Calculated properties

| Compound | Symmetry | Functional | Result | measured |
|---|---|---|---|---|
| KBrF4 (potassium tetrafluorobromate) | I4/mcm, no. 140 | GW (G0W0@r²SCAN) | calculated energy band gap 7.69 eV | - |
| AlN (aluminum nitride) | P42/mnm, no. 136 | r2SCAN | calculated lowest direct bandgap 4.48 eV | AlN (F-43m): smallest direct gap 5.93 eV (film, spectroscopic ellipsometry) |
| Co3NiO8Tl | C2/m, no. 12 | r²SCAN+U | stiffness matrix element C46 0.5 GPa | - |
| CsSnI3 | P4/mbm | r²SCAN+rVV10 | number of electrons in occupied 5p states per Cs atom 6.0; occupied Cs 5p band center relative to the valence band maximum -9.20 eV; number of electrons in occupied 5s states per Sn atom 1.9; occupied Sn 5s band center relative to the valence band maximum -6.56 eV; number of electrons in occupied 5p states per Sn atom 1.8; number of electrons in occupied 5p states per I atom 5.4 | - |